With GGA-PBEsol, we obtain for Mg2TlAlI8 (Cmmm) an atomic volume of 36.7 A^3/atom.
With GGA-PBE, we obtain for MoPd$_{2}$NiGe$_{2}$ (P$\bar{4}$m2, No. 115) a D(E) averaged from about 0.2 eV below to about 0.2 eV above E$_{F}$ of 1.026 states/eV per atom.
Calculations on Ga$_{2}$AlPAs$_{2}$ (Pm, No. 6) with SevenNet-0 (machine-learned potential) yield an atomic volume of 22.7 A^3/atom.
Calculations on Hf$_{3}$Ta$_{3}$C$_{4}$Ge$_{2}$ (P3m1, No. 156) with LDA yield an atomic volume of 16.5 A^3/atom.
As measured, unstrained GaP0.2As0.8 (alloy, F-43m) has a band gap of 1.65 eV (300 K, direct, electroreflectance). With HSE03, we obtain for Ga5PAs4 (R3m) (+0.5% biaxial strain in the (0001) plane) a calculated lowest direct band-gap energy E$_{dir}$ of 1.341 eV.
With SCAN, we obtain for NbZr4N5 (Immm) (remark: doubtful: it includes the strain energy of another functional's geometry) an E$_{f}$ of -1.83 eV per atom.
As measured, unstrained CsBiF6 (R-3) has a volume of 18.78 Å³/atom (diffraction). With GGA-PBE, we obtain for CsBiF$_{6}$ (R$\bar{3}$, No. 148) (biaxial ε$_{∥}$ = +1%, (0001) plane) an atomic volume of 21.1 A^3/atom.
Calculations on ZnNTe$_{3}$ (C2/m, No. 12) with PBE+D3(BJ) yield a lattice constant a of 6.371 angstrom, a lattice parameter b of 10.86 angstrom, a c-axis length of 7.210 angstrom, a theoretical density of 6.528 g/cc and a lattice parameter β (conventional cell) of 109.5 deg.
With GGA-PBE, we obtain for Ga$_{2}$NAs (P3m1, No. 156) (biaxially strained by +2.4% in the (0001) plane, cell otherwise fixed) a D(E) averaged from about 0.2 eV below to about 0.2 eV above E$_{F}$ of 0.138 states/eV per atom.
With PET-OMAD-S (machine-learned potential), we obtain for GeSc$_{2}$Se$_{2}$Te$_{2}$ (I$\bar{4}$m2, No. 119) (uniaxial strain ε = +0.75% along [100]) an E$_{strained}$ − E$_{unstrained}$ of 0.590 meV per atom and a uniaxial stress (+ tensile, − compressive) of 0.984 GPa.
With GGA-PBEsol, we obtain for spinel Co$_{2}$GeO$_{4}$ an E$_{f}$ of -1.17 eV per atom.
With r²SCAN, we obtain for Zr$_{3}$TiZn$_{8}$ (R3m, No. 160) a lattice constant a of 5.148 angstrom, a c-axis length of 25.23 angstrom, a theoretical density of 7.266 g/cc, an average nearest-neighbor distance of 2.704 angstrom, a minimum distance from Zr to its nearest neighbors of 2.960 angstrom and a longest Zr bond length in the first coordination shell of 3.183 angstrom.